{"compound": "NbV2Ga", "space_group": "P4/mmm", "method": "DFT-r2SCAN", "shear modulus [GPa]": 83.5, "Young's modulus (Y) [GPa]": 208, "Poisson coefficient": 0.25, "ρ_calc [g cm⁻³]": 7.23, "incompressibility K [GPa]": 138, "universal anisotropic index": 0.65}
{"compound": "ScNiAl5", "space_group": "P4/mmm", "method": "DFT-r2SCAN", "shear modulus [GPa]": 77.0, "Young's modulus (Y) [GPa]": 186, "Poisson coefficient": 0.21, "ρ_calc [g cm⁻³]": 3.52, "incompressibility K [GPa]": 106, "universal anisotropic index": 0.16}
{"compound": "Ti4SiC2As", "space_group": "P-6m2", "method": "DFT-r2SCAN", "shear modulus [GPa]": 116, "Young's modulus (Y) [GPa]": 285, "Poisson coefficient": 0.23, "ρ_calc [g cm⁻³]": 5.05, "incompressibility K [GPa]": 174, "universal anisotropic index": 0.26}
{"compound": "Ba2CoRhO6", "space_group": "I4/mmm", "method": "r2SCAN+U", "shear modulus [GPa]": 79.6, "Young's modulus (Y) [GPa]": 202, "Poisson coefficient": 0.27, "ρ_calc [g cm⁻³]": 6.89, "incompressibility K [GPa]": 144, "universal anisotropic index": 0.35}
{"compound": "Nb5MoSb2", "space_group": "P-4m2", "method": "DFT-r2SCAN", "shear modulus [GPa]": 97.9, "Young's modulus (Y) [GPa]": 251, "Poisson coefficient": 0.28, "ρ_calc [g cm⁻³]": 9.26, "incompressibility K [GPa]": 190, "universal anisotropic index": 0.19}
{"compound": "Sc6Ru5As", "space_group": "Immm", "method": "DFT-r2SCAN", "shear modulus [GPa]": 62.0, "Young's modulus (Y) [GPa]": 162, "Poisson coefficient": 0.31, "ρ_calc [g cm⁻³]": 7.07, "incompressibility K [GPa]": 141, "universal anisotropic index": 0.14}
{"compound": "scheelite-type BaMoO4", "space_group": "I41/a", "method": "DFT-r2SCAN", "shear modulus [GPa]": 25.7, "Young's modulus (Y) [GPa]": 67.9, "Poisson coefficient": 0.32, "ρ_calc [g cm⁻³]": 4.91, "incompressibility K [GPa]": 63.0, "universal anisotropic index": 0.65, "expt.": "density = 4.975 g/cm³ (298 K), bulk modulus = 56 GPa (scheelite, high-pressure synchrotron powder X-ray diffraction)"}
{"compound": "SrRhPtSi2", "space_group": "I-4m2", "method": "DFT-r2SCAN", "shear modulus [GPa]": 45.6, "Young's modulus (Y) [GPa]": 119, "Poisson coefficient": 0.30, "ρ_calc [g cm⁻³]": 8.19, "incompressibility K [GPa]": 98.5, "universal anisotropic index": 3.2}
{"compound": "Ta4CSe5", "space_group": "C2/m", "method": "DFT-r2SCAN", "shear modulus [GPa]": 51.3, "Young's modulus (Y) [GPa]": 123, "Poisson coefficient": 0.20, "ρ_calc [g cm⁻³]": 9.69, "incompressibility K [GPa]": 63.2, "universal anisotropic index": 0.66}
{"compound": "ScMgIn2", "space_group": "P4/mmm", "method": "DFT-r2SCAN", "shear modulus [GPa]": 46.2, "Young's modulus (Y) [GPa]": 112, "Poisson coefficient": 0.21, "ρ_calc [g cm⁻³]": 5.69, "incompressibility K [GPa]": 64.5, "universal anisotropic index": 0.07}
{"compound": "BaGa2O4", "space_group": "P63", "method": "DFT-r2SCAN", "shear modulus [GPa]": 36.2, "Young's modulus (Y) [GPa]": 94.3, "Poisson coefficient": 0.30, "ρ_calc [g cm⁻³]": 5.15, "incompressibility K [GPa]": 79.5, "universal anisotropic index": 0.08}
{"compound": "MnV(P2O7)2", "space_group": "P1", "method": "r2SCAN+U", "shear modulus [GPa]": 39.9, "Young's modulus (Y) [GPa]": 97.7, "Poisson coefficient": 0.23, "ρ_calc [g cm⁻³]": 2.97, "incompressibility K [GPa]": 51.3, "universal anisotropic index": 1.7}
{"compound": "In4AsS3", "space_group": "I4/mmm", "method": "DFT-r2SCAN", "shear modulus [GPa]": 29.2, "Young's modulus (Y) [GPa]": 76.8, "Poisson coefficient": 0.31, "ρ_calc [g cm⁻³]": 5.86, "incompressibility K [GPa]": 68.8, "universal anisotropic index": 0.05}
{"compound": "La3Ag", "space_group": "Imm2", "method": "DFT-r2SCAN", "shear modulus [GPa]": 13.3, "Young's modulus (Y) [GPa]": 35.3, "Poisson coefficient": 0.33, "ρ_calc [g cm⁻³]": 6.79, "incompressibility K [GPa]": 34.2, "universal anisotropic index": 0.51}
{"compound": "Bi8Se3", "space_group": "R-3m", "method": "r2SCAN+rVV10", "shear modulus [GPa]": 19.5, "Young's modulus (Y) [GPa]": 49.8, "Poisson coefficient": 0.28, "ρ_calc [g cm⁻³]": 8.91, "incompressibility K [GPa]": 33.8, "universal anisotropic index": 2.1}
{"compound": "Cs2SrThSe4", "space_group": "P2/m", "method": "r2SCAN+rVV10", "shear modulus [GPa]": 19.3, "Young's modulus (Y) [GPa]": 48.6, "Poisson coefficient": 0.26, "ρ_calc [g cm⁻³]": 5.27, "incompressibility K [GPa]": 34.0, "universal anisotropic index": 0.69}